ordered CdS0.6Te0.4 (C2, #5) / HSE06 / calculated band gap Eg 1.6 eV; vs expt.: CdS0.6Te0.4 (alloy): optical gap 1.54 eV (film, direct allowed transition, Tauc plot)
LiTaPtZn (F-43m) / mTASK / calculated band gap Eg 1.2 eV
Ga7P5As2 (R3m), on the lattice of Al7P5As2 / HSE06 / calculated band gap Eg 1.9 eV
Zn2SnCdTe4 (I-4, #82), +1.5% strain along the [001] axis, no transverse cell relaxation / HSE06 / calculated band gap Eg 0.9 eV
PdZn4La (F-43m, #216) / HSE06 / calculated band gap Eg 0.0 eV
HfTiTe4 (P2/m), at 6 GPa / HISS+SOC / calculated band gap Eg 0.0 eV
MgScHf (I4mm) / LDA+SOC / calculated band gap Eg 0.0 eV
3R-WS2 / r²SCAN+D3(BJ) / calculated band gap Eg 1.2 eV; vs expt.: optical gap 2.07 eV (3R)
ZnHg2Te3 (I212121) / r2SCAN / calculated band gap Eg 0.0 eV
K2HSCl (P21/m, #11) / r²SCANh / calculated band gap Eg 4.7 eV
ordered Mg0.5Zn0.5O (P3m1, #156), [0001] axis strained uniaxially by +3% / M06-2X / calculated band gap Eg 6.7 eV; vs expt.: Mg0.5Zn0.5O (alloy, P63mc): band gap 4.5 eV (film)
TiMo7 (P4/mmm), -3% biaxial strain in the (001) plane / N12 / calculated band gap Eg 0.0 eV